Calculated properties

| Crystal | Symmetry | System | Theory | Remark | Result | experimental value |
|---|---|---|---|---|---|---|
| Ti2C | Fd-3m | B substituting for C, 6.25% B | PBEsol | - | length of lattice vector a 8.563 Å; avg. dopant–NN distance (6 neighbors) 2.143 Å; volumetric strain based on volume per atom 0.482 % | - |
| wurtzite-derived magnesium germanium nitride | - | Bi-for-Mg substitution (Bi_{Mg}), 12.5% Bi doping | r2SCAN | - | length of lattice vector a 5.540 Å; unit cell dimension b 6.711 Å; cell length c 5.259 Å; avg. dopant–NN distance (4 neighbors) 2.461 Å; volumetric strain based on volume per atom 4.124 % | - |
| Fe2Hf3Si4 | C2/m, No. 12 | - | r2SCAN | - | length of lattice vector a 9.733 Å; unit cell dimension b 3.902 Å; cell length c 7.446 Å; density ρ 9.415 g/cc; average nearest-neighbor distance ⟨d_NN⟩ 2.395 Å; conventional-cell β 108.7 deg | - |
| calcite-type manganous carbonate | - | - | r2SCAN | - | length of lattice vector a 4.775 Å; cell length c 15.51 Å | a = 4.773, c = 15.642 Å (295 K, diffraction) |
| HfPtSi | Pnma | Sc substituting for Hf, 1 in 8 | r2SCAN | - | length of lattice vector a 6.567 Å; unit cell dimension b 3.892 Å; cell length c 7.526 Å; avg. dopant–NN distance (15 neighbors) 3.037 Å; volumetric strain based on volume per atom 0.195 % | - |
| Ni3Rh2 | Immm, No. 71 | - | r2SCAN | - | length of lattice vector a 2.607 Å; unit cell dimension b 3.604 Å; cell length c 12.87 Å; density ρ 10.49 g/cc; average nearest-neighbor distance ⟨d_NN⟩ 2.537 Å; closest atom–atom distance 2.526 Å | - |
| PdCu2In | P4/mmm | - | r2SCAN | - | length of lattice vector a 3.886 Å; cell length c 3.856 Å | - |
| MgCdZn6S8 | P-42m | Bi substituting for Zn (site 1 of 3), 1 in 12 | r2SCAN | - | length of lattice vector a 5.521 Å; cell length c 11.22 Å; avg. dopant–NN distance (4 neighbors) 2.773 Å; volumetric strain based on volume per atom 3.705 % | - |
| Cu2FeSnS4 | P-42m | - | r2SCAN | - | length of lattice vector a 5.448 Å; cell length c 5.310 Å; density ρ 4.529 g/cc; average nearest-neighbor distance ⟨d_NN⟩ 2.320 Å; average bond length from Fe to its 4 closest atoms 2.319 Å | a = 5.414, c = 5.414 Å (diffraction); Cu2FeSnS4 (stannite, I-42m): density = 4.4 g/cm³ |
| TiTaCo4Pt2 | Pmm2 | - | r2SCAN | doubtful | length of lattice vector a 3.742 Å; unit cell dimension b 3.817 Å; cell length c 7.296 Å | - |
| Cd2Hg5Te7 | I-4m2, No. 119 | Tl-for-Hg substitution (Tl_{Hg}) (site 1 of 3), 1-in-10 replacement | r2SCAN | - | length of lattice vector a 4.676 Å; cell length c 46.16 Å; avg. dopant–NN distance (4 neighbors) 3.012 Å; volumetric strain based on volume per atom 1.652 % | - |
| In2Al2As3Sb | Amm2 | - | r2SCAN | - | length of lattice vector a 4.234 Å; unit cell dimension b 8.516 Å; cell length c 12.02 Å | - |